Within DFT-LDA, potassium lanthanum lutetium sulfide (K₂LaLuS₄) (C2/m) is found to have a calculated direct band gap of 2.340 eV.

Sr2TiSnO6 (Pmm2) (on the lattice of Ba2TiSnO6) was studied in HSE06 hybrid DFT, where its calculated direct band gap equals 4.439 eV.

gallium aluminum oxide (Ga₃AlO₆) (R3) was studied in DFT (PBE), where its calculated direct band gap equals 3.578 eV. In the lab, Al0.5Ga1.5O3 (alloy, monoclinic beta, C2/m) shows a band gap of 5.15 eV (film, XPS energy loss onset).

Within HSE06@PBE, sodium zinc oxide (Na₂Zn₂O₃) (P4₃2₁2) (+2% equibiaxial strain in (100), other strain components zero) is found to have a calculated direct band gap of 2.877 eV.

indium gallium sulfide (InGaS₂) (P3̄m1) (constrained to the InGaSe₂ lattice) was studied in PBEsol+D3, where its calculated direct band gap equals 0.519 eV.

scandium gallium oxide (ScGaO₃) (P6₃/mmc) (ε_[0001] = +2%, uniaxial) was studied in AM05, where its calculated direct band gap equals 2.846 eV.

Within WC, cadmium zinc telluride (CdZnTe₂) (P3m1) is found to have a calculated direct band gap of 0.673 eV.

Within r2SCAN meta-GGA, Mg2CdZnO4 (Pm) (+1.12% shear strain between [001] and [010]) is found to have a calculated direct band gap of 1.625 eV.

Within HSE06 hybrid DFT, Pb₅SSe₂Te₂ (R3m) (ε_biax = +1.2% in the (0001) plane) is found to have a calculated direct band gap of 0.862 eV.

beta-zirconium nitride chloride (at 4.5 GPa) was studied in vdW-DF-cx, where its calculated direct band gap equals 2.126 eV. Experiment gives ZrNCl (R-3m) at ambient pressure a smallest direct gap of 3.4 eV (at an unstated temperature, by optical absorption).

cadmium arsenide (CdAs) (Pbca) was studied in HSE06@PBE, where its calculated direct band gap equals 0.985 eV.

A two-dimensional crystal of Mo₂S₃Te (under an in-plane biaxial strain of +3%) was studied in HSE06@PBE, where its calculated direct band gap equals 1.707 eV.

cinnabar mercury telluride was studied in HSE06@PBE, where its calculated direct band gap equals 0.911 eV. When HgTe (F-43m) is measured, the band gap is 0.0 eV (300 K).

Ga₄Se₃S (P3m1) was studied in HSE06 hybrid DFT, where its calculated direct band gap equals 1.850 eV.

Within MS2, SnSiO₄ (F4̄3m) is found to have a calculated direct band gap of 3.404 eV.

Within HSE06@PBE, Cd2SSe (R3m) (+3% biaxial strain in the (0001) plane, other dimensions held) is found to have a calculated direct band gap of 1.446 eV.

Within optB88-vdW, scandium gallium oxide (Sc₃GaO₆) (R3) is found to have a calculated direct band gap of 4.458 eV.

magnesium cadmium zinc sulfide (MgCdZn₂S₄) (Amm2) was studied in HSE06@PBE, where its calculated direct band gap equals 2.922 eV.

Within r²SCAN+rVV10, sodium antimonide (NaSb) (P2₁/c) (ε_biax = -0.8% in the (100) plane) is found to have a calculated direct band gap of 0.863 eV. As measured, unstrained NaSb (P21/c) has a band gap of 0.82 eV.

Within GW (G0W0@PBE), B20 RuGe (P213) (+1% biaxial strain in the (111) plane) (remark: doubtful: the step to a band edge, which was taken from another method's bands, may not hold here) is found to have a calculated direct band gap of 0.338 eV. Experiment gives unstrained RuGe (B20 cubic, P213) a band gap of 0.15 eV (ceramic, electrical resistivity).

Within HSE03, HfTiNi2Sn2 (Pmn21) (+1.5% biaxial strain in the (100) plane) is found to have a calculated direct band gap of 0.336 eV.

Pb3HfSn2O9 (Cmmm) was studied in DFT (PBE), where its calculated direct band gap equals 2.688 eV.

Within HSE06@PBE, CaZnSeTe (R3m) (at 6 GPa) is found to have a calculated direct band gap of 2.323 eV.

A two-dimensional crystal of Sn₃Ge₅S₃Se₅ was studied in r²SCAN+rVV10, where its calculated direct band gap equals 1.336 eV.